YScTe6 (Amm2) / DFT-PBEsol / energy of formation: -0.85 eV per atom
TiWRu4ZnSn (P4/mmm), (112) surface / DFT-r2SCAN / surface energy: 2.31 J/m²
LaSeS (P4bm) / Boltzmann equation in the hybrid HSE06 (remark: k-mesh untested) / ratio of the best direction's lattice thermal conductivity to the worst's at 300 K by the Boltzmann equation in HSE06: 1.02 / lattice thermal conductivity in its worst direction at 300 K by the Boltzmann equation in HSE06: 1.64 W/(m K) / mean lattice thermal conductivity in HSE06 at 300 K: 1.65 W/(m K)
PbZrMoO6 (R3m) / DFT-r2SCAN / net moment: 0.00 μB per atom
KNaZnIn2O5 (P3m1) / DFT-r2SCAN / density: 5.54 g/cm³ / energy above competing phases: 14 meV/atom / cohesive energy: 4.03 eV/atom
K2CdGeSe4 (Pca21) / r2SCAN+rVV10 / volume: 29.4 Å³ per atom
ScWB4 (P2/m) / DFT-r2SCAN / density: 7.61 g/cm³ / energy above competing phases: 120 meV/atom / cohesive energy: 6.72 eV/atom / states at Fermi level: 0.05 per eV per atom
HfTe4 (P21/m) / vdW-DF3-opt2 / density: 7.06 g/cm³ / energy above competing phases: 28 meV/atom
BeZn8As6 (P-1) / DFT-HSE06 / theoretical least direct gap: 1.17 eV
Ag2HgSiTe4 (I-4) / DFT-r2SCAN / volume: 31.7 Å³ per atom
NiGe2SiO7 (P1) / r2SCANh (remark: the magnetic order is undecided) / net moment: 0.00 μB per atom
CuTeBr (P4122) / DFT-HSE06 / theoretical least direct gap: 1.73 eV [experiment: CuTeBr (I41/amd): optical gap 1.4 eV (single crystal, 298 K, spectral reflectance)]
Ta2W3Si10 (C2/m) / DFT-r2SCAN / energy above competing phases: 38 meV/atom / cohesive energy: 6.10 eV/atom
GaAlGeSiAs2 (P63mc) / DFT-HSE06 / least vertical distance from the electrons' band to the next, near its edge, in HSE06, up to 5 eV: 0.00 eV / limited density-of-states mass of the electrons in HSE06: 2.17 mₑ
InGa3N4 (Cm) / DFT-HSE06 / theoretical least direct gap: 2.21 eV / theoretical band gap with spin-orbit coupling: 2.21 eV / density: 6.39 g/cm³ / energy above competing phases: 72 meV/atom [experiment: InGa3N4 (alloy, P63mc): band gap 2.55 eV (film, 105 nm, 295 K, optical transmission)]
HgAs4 (P212121), temperature: 600, bands: hse06, carriers: electrons, doping: 19 / AMSET without the carriers' screening of phonons (r2SCAN's bands fitted to HSE06's, with spin-orbit coupling) / mobility of electrons at 600 K by AMSET: 59 cm²/(V s) / mobility of electrons at 600 K by AMSET along the second-best axis: 63 cm²/(V s) / share of polar phonons in the pure crystal's scattering of electrons at 600 K: 95 % / rate at which polar phonons scatter electrons in the pure crystal at 600 K: 67.9 per ps / mobility with 10¹⁹ electrons per cm³ at 600 K by AMSET: 52 cm²/(V s) / conductivity with 10¹⁹ electrons per cm³ at 600 K by AMSET: 83 S/cm